Pb5STe4 (space group R3m) was studied in rVV10 (remark: doubtful: it relaxed to a cell whose proportions differ from the given one's by over 8%), where its heat of formation equals -0.23 eV per atom. Within PET-MAD-S 1.6+D3(BJ) (machine-learned potential), Li2GeSe3 (space group Imm2) (+2% biaxial strain in (001), no Poisson relaxation) is found to have a softest optical mode frequency at q = 0 (negative if unstable) of 54.75 cm-1. Cr2MoRu (space group R-3m) was studied in HSE06 hybrid DFT, where its volume per atom equals 12.9 Å^3/atom. Within HSE06 hybrid DFT, Ag3AuSe2 (space group R32) (+1% uniaxial strain along [11-20]) is found to have a calculated band gap E_g of 0.62 eV. Experiment gives unstrained Ag3AuSe2 (I4132) a band gap of 0.9 eV (powder, diffuse reflectance). BaHBrCl (space group Pm) (at 1 GPa) was studied in HISS+SOC, where its volume per atom equals 26.1 Å^3/atom. Nb2PtAl3 (space group P6_3/mmc) (in the unit cell of Nb2NiAl3) was studied in GGA-PBEsol, where its resistivity ρ at 300 K equals 13.8 μΩ·cm. Ag2TeF6 (space group R-3) was studied in rVV10, where its CBM effective mass equals 1.61 m_0. LaPdZnSi2 (space group I-4m2) (in the unit cell of LaPdZnGe2) was studied in HSE06 hybrid DFT (remark: without LO-TO splitting), where its highest phonon wavenumber at q = 0 (without LO–TO splitting) equals 345 cm-1.